At the MACE-MPA-0 (machine-learned potential) level, orthorhombic Cd2SSe (space group Pmn2_1, no. 31) (ε_biax = +1% in the (001) plane) shows a cell volume per atom of 28.3 Å³ per atom.
At the r²SCAN level, hexagonal AgEu6In (space group P-6m2, no. 187) shows a magnetic moment per atom of 5.74 μ_B/atom.
According to PBE0@PBE, monoclinic tin dioxide (space group C2, no. 5) has a theoretical minimum direct band gap of 4.780 eV. Measurements on SnO2 (P42/mnm) find a band gap of 3.6 eV (bulk).
According to PBEsol, trigonal CrMnSeTe (space group P3m1, no. 156) (remark: doubtful: the run may have ended in a false, metastable or unconverged electronic or spin state) has a cell volume per atom of 16.3 Å³ per atom.
According to Tersoff (force field), alpha-cristobalite silica (space group P4_12_12, no. 92) has a total energy with respect to the P213 structure of -35.29 meV atom⁻¹.
According to r²SCAN, orthorhombic mercury thiogallate (space group Ama2, no. 40) has a unit-cell edge length a of 7.771 Å, a cell parameter along the b axis of 7.807 Å, a lattice parameter c of 10.62 Å, a theoretical density of 4.830 g cm⁻³, an average nearest-neighbor distance of 2.309 Å and a shortest S nearest-neighbour distance of 2.219 Å. Experiment gives HgGa2S4 (chalcopyrite type, I-4) a density of 4.95 g/cm³.
According to r²SCAN, monoclinic Al4GeHfO14Si2 (space group Cm, no. 8) has a cell volume per atom of 10.8 Å³ per atom.
According to PBE, double perovskite BYNO (+1.5% [111] uniaxial strain, lateral dimensions fixed) has a lowest Γ-point phonon frequency excluding acoustic modes (imaginary reported as negative) of -82.09 cm^-1, a relative permittivity ε_r (electronic contribution, averaged over directions) of 4.798, a mean long-wavelength refractive index of 2.190 and a signed birefringence (n_ε − n_ω) of 0.003.
At the PBE level, monoclinic IrSi8Ti4W3 (space group Pm, no. 6) (+3% uniaxial deformation along [010]) shows an electronic density of states near the Fermi level (within about 0.4 eV) of 0.590 states/eV per atom.
According to PBEsol, tetragonal BCd3N3 (space group P4/mmm, no. 123) has a unit-cell edge length a of 3.298 Å, a lattice parameter c of 8.480 Å, a theoretical density of 7.024 g cm⁻³, an average nearest-neighbor distance of 1.889 Å, a shortest B nearest-neighbour distance of 1.357 Å and a longest B–neighbour distance in the first coordination sphere of 1.357 Å.
According to PBEsol, MgCuPI (space group Pmm2) has an electronic density of states near the Fermi level (within about 0.2 eV) of 0.505 states/eV per atom and an average v_F of 3.427 10⁵ m/s.
At the GFN1-xTB (tight binding) level, NbTi3O8 (space group P2/m) (-0.5% biaxial strain in the (010) plane) shows a cell volume per atom of 9.4 Å³ per atom.
According to r²SCAN, NaSi5 (space group P-421m) has a formation energy from the elements of 0.16 eV per atom.
According to PBE, rock-salt VC (space group Fm-3m) has a bulk modulus of 307 GPa.
According to PBEsol, CuPt-ordered Ga2PAs (space group R3m) (+2% biaxial strain in the (0001) plane, other dimensions held) has a strain energy per atom of 9.286 meV atom⁻¹ and an avg. in-plane stress (+ = tension) of 3.510 GPa.
According to PBE, hexagonal AsFe6Sn (space group P-6m2, no. 187) (ε_biax = -3% in the (0001) plane) has a unit-cell edge length a of 5.186 Å, a lattice parameter c of 4.386 Å, a theoretical density of 8.595 g cm⁻³, an average nearest-neighbor distance of 2.501 Å, a shortest Fe nearest-neighbour distance of 2.434 Å and a longest Fe–neighbour distance in the first coordination sphere of 2.752 Å.
At the r²SCAN level, orthorhombic IrPtSi2 (space group Pmn2_1, no. 31) (+1% uniaxial deformation along [100]) shows an electronic density of states near the Fermi level (within about 0.2 eV) of 0.123 states/eV per atom, a strain energy per atom of 1.081 meV atom⁻¹ and a uniaxial normal stress (compression negative) of 2.382 GPa.
At the GFN1-xTB (tight binding) level, cubic C7Si (space group P-43m, no. 215) shows a G_H of 282.6 GPa, an E_VRH of 683.9 GPa, a C11 of 677.3 GPa, a C12 of 251.3 GPa and a C44 of 341.4 GPa.
According to r²SCAN, hexagonal Ga4Ti5 (space group P6_3/mcm, no. 193) (+1% uniaxial deformation along [0001]) has an avg. transverse strain ε_T of -0.190 %.
At the WC level, γ-titanium aluminide (space group P4/mmm, no. 123) (remark: doubtful: it includes the strain energy of another functional's geometry) shows a total energy with respect to the P-6m2 structure of -160.0 meV atom⁻¹.
At the PBEsol level, monoclinic Al2As3Ga4P3 (space group Cm, no. 8) (+3% uniaxial deformation along [010]) shows a m_h* (harmonic average over directions) of 0.185 m₀.
At the LDA (VWN) level, L12 LaPd3 (space group Pm-3m) (-2% biaxial strain in the (001) plane) shows an average v_F of 7.379 10⁵ m/s.
According to PBEsol, fluorite-type magnesium fluoride (space group Fm-3m, no. 225) (under an applied pressure of 4 GPa) has a cell volume per atom of 9.6 Å³ per atom. Experiment gives MgF2 (P42/mnm) at ambient pressure a volume of 10.88 Å³/atom (diffraction).
According to GFN1-xTB (tight binding), tetragonal HfS8Zr3 (space group I-42m, no. 121) (under an applied pressure of 0.5 GPa) (remark: doubtful) has a CBM effective mass of 1.90 m₀.